Computed values

## delafossite CuInO2 (space group R-3m), (11-20) surface, 6.7 Å film
MACE-MPA-0 (machine-learned potential) results
surface energy: 0.81 J/m²

## wurtzite aluminium arsenide (11-20) surface (space group #186), d_slab = 12.0 Å
GGA-PBEsol results
electron affinity: 3.93 eV
experiment: AlAs (F-43m): electron affinity = 3.5 eV (approximate value)

## TiNbRu2 (110) surface (space group #225), d_slab = 4.4 Å
LDA results
density of states within about 0.2 eV of the Fermi level: 0.903 states/eV per atom

## InGaSSe (space group #186), 2D form, number of layers: 1
HSE06@PBE results
computed band gap: 2.68 eV

## HfNi4AsP (space group Cmmm)
LDA results
density of states within about 0.4 eV of the Fermi level: 0.685 states/eV per atom

## NaO3Cl (space group #11)
revTPSS results
remark: doubtful: it includes the strain energy of another functional's geometry
formation energy: -0.61 eV per atom
experiment: NaO3Cl (P213): formation enthalpy = -83.6 kcal/mol, or -0.725 eV/atom (291 K)

## BiSbSe2Te (space group #12)
PBE+D3 results
remark: doubtful: the gap is so narrow that the bands may be inverted
electron effective mass: 0.11 electron masses

## wurtzite MgTe (space group P63mc)
PBE0 results
computed widest gap near the Fermi level: 3.955 eV
computed gap between filled and empty levels: 3.955 eV
experiment: band gap = 3.49 eV (β, wurtzite, direct)

## AuInSn (space group #38)
optB88-vdW results
computed band gap: 0.00 eV

## karrooite (MgTi2O5) (space group Cmcm), (001) surface, 5.1 Å film
LDA results
computed smallest direct gap: 2.947 eV
experiment: bulk MgTi2O5 (pseudobrookite, Cmcm): band gap = 3.4 eV

## ordered SnS1.5Se0.5, Sb atom occupying a Sn lattice site (next to 5 S and 1 Se) in a sheet, 1 out of 12
GGA-PBEsol results
work function: 5.64 eV

## TiRhCl6 (space group #5)
PBE+D3(BJ) results
volume: 22.0 Å³ per atom

## beta-nickel monoaluminide (110) surface, d_slab = 4.1 Å
optB88-vdW results
work function: 5.02 eV
experiment: work function = 4.8 eV (single crystal, (110) face)

## Fe3Co2 (space group #166)
GGA-PBEsol results
computed band gap: 0.00 eV

## tritin tetraoxide (Sn3O4) (space group #135)
GGA-PBEsol results
hole mass (harmonic mean over directions): 1.037 m_e
highest zone-centre vibration of the computed cell: 594.9 cm⁻¹

## sodium lanthanum oxide (NaLaO2) (space group #166)
GGA-PBEsol results
formation energy: -2.65 eV per atom